Mo2Se3Te in Pm | rMS-RPBEl (remark: doubtful: it includes the strain energy of another functional's geometry) | formation energy from the elements: -0.43 eV per atom
orthorhombic RuPd₂Ni₃GeSi₂ in Amm2 | HSE06 (remark: doubtful: it includes the strain energy of another functional's geometry) | formation energy from the elements: -0.58 eV per atom
tetragonal MgCuP in P4/nmm | PET-OMat-S (machine-learned potential) | formation energy from the elements: -0.43 eV per atom
orthorhombic Cs₂RbMnO₄ in Imm2 | r2SCAN+rVV10 (remark: doubtful: it includes the strain energy of another functional's geometry) | formation energy from the elements: -1.90 eV per atom
orthorhombic Cu₃Au₃Ag₂In₆Sn₂ in Fmm2 | PET-MAD-S 1.6 (machine-learned potential) | formation energy from the elements: -0.03 eV per atom
orthorhombic CuZnBi in Cmcm | PET-OMAD-S (machine-learned potential) (remark: doubtful: it includes the strain energy of another functional's geometry) | formation energy from the elements: 0.00 eV per atom
cubic Mn₄Rh₄CoIr₃Si₄ in P4̄3m | PBEsol | formation energy from the elements: -0.47 eV per atom
triclinic LiBaBiICl₅ in P1 | PBEsol | formation energy from the elements: -1.65 eV per atom
tetragonal CuC₄N₆ in P4₂/mnm | PET-OMat-S (machine-learned potential) (remark: doubtful: it includes the strain energy of another functional's geometry) | formation energy from the elements: 0.33 eV per atom
triclinic SrCaWO₅ in P1 | LAK (remark: doubtful: it includes the strain energy of another functional's geometry) | formation energy from the elements: -2.95 eV per atom
orthorhombic BaScAuTe₃ in Cmcm | optPBE-vdW | formation energy from the elements: -1.16 eV per atom
trigonal Zn₆Te₅S in P31m | HSE06 | formation energy from the elements: -0.64 eV per atom
monoclinic CsK₃Sc₂In₂O₈ in C2/m | HSE06 | formation energy from the elements: -2.18 eV per atom
orthorhombic Ca₃InGa in Cmcm | MACE-MPA-0 (machine-learned potential) | formation energy from the elements: -0.37 eV per atom
Zr6AlGaP in P-6 | N12 | formation energy from the elements: -0.75 eV per atom
trigonal TiMo₂ in P3̄m1 | r2SCAN | formation energy from the elements: -0.13 eV per atom
Ge3Si11 in Cm | r2SCAN | formation energy from the elements: 0.01 eV per atom
CdZn6Te7 in R3m | PBEsol | formation energy from the elements: -0.39 eV per atom
tetragonal RuPt₅Pd₄ in P4/mmm | HSE06 (remark: doubtful: it includes the strain energy of another functional's geometry) | formation energy from the elements: -0.03 eV per atom
BaPt2Al2 in P4/nmm | rev-vdW-DF2 (remark: doubtful: it includes the strain energy of another functional's geometry) | formation energy from the elements: -0.91 eV per atom
orthorhombic Cu₂GaBSe₂S₂ in Ama2 | PBEsol | formation energy from the elements: -0.35 eV per atom
B2 HfRu in Pm-3m | SevenNet-l3i5 (machine-learned potential) | formation energy from the elements: -0.81 eV per atom [lab value: formation enthalpy = -0.951 eV per atom (by calorimetry)]
orthorhombic Ta₄NbV₃W₄Mo₄ in Amm2 | PBEsol | formation energy from the elements: -0.09 eV per atom
orthorhombic Cd₄SeTe₃ in Amm2 | LDA | formation energy from the elements: -0.40 eV per atom
trigonal SrPtPoO₆ in P312 | optB86b-vdW (remark: doubtful: it includes the strain energy of another functional's geometry) | formation energy from the elements: -1.43 eV per atom
orthorhombic VFeMnGeN in Fmmm | PBEsol (remark: doubtful) | formation energy from the elements: -0.51 eV per atom
tetragonal IrRhGa₈Al₂ in I422 | OFR2 | formation energy from the elements: -0.34 eV per atom
Ti4Co16Cu3Ni in P-43m | r2SCAN (remark: doubtful) | formation energy from the elements: -0.09 eV per atom
orthorhombic Mn₂Fe₂Pd₃ in Imm2 | HSE06 (remark: doubtful: it includes the strain energy of another functional's geometry) | formation energy from the elements: 0.05 eV per atom
monoclinic Au₂Ag₂Sn in C2/c | HSE06 | formation energy from the elements: -0.07 eV per atom
monoclinic LaPrAg₂O₅ in Cm | SevenNet-0 (machine-learned potential) | formation energy from the elements: -1.91 eV per atom
cubic V₂WFe in Fm3̄m | PBEsol | formation energy from the elements: -0.11 eV per atom